According to RPBE, TiWSi4 (F222) has a volume per atom of 14 Å^3/atom.
According to PET-OMat-S+D3(BJ) (machine-learned potential), scandium fluoride (ScF3) (P-3m1, trigonal) has a volume per atom of 12 Å^3/atom. In the lab, ScF3 (Pm-3m) shows a volume of 16.15 Å³/atom (300 K, diffraction).
According to GFN1-xTB (tight binding), Si2GeSn (Pmma) has a volume per atom of 25 Å^3/atom.
At the PBE level, palladium silicide (Pd2Si) (I4/mmm, tetragonal) shows a volume per atom of 16 Å^3/atom. In experiments on Pd2Si (P-62m), the volume is 13.94 Å³/atom (diffraction).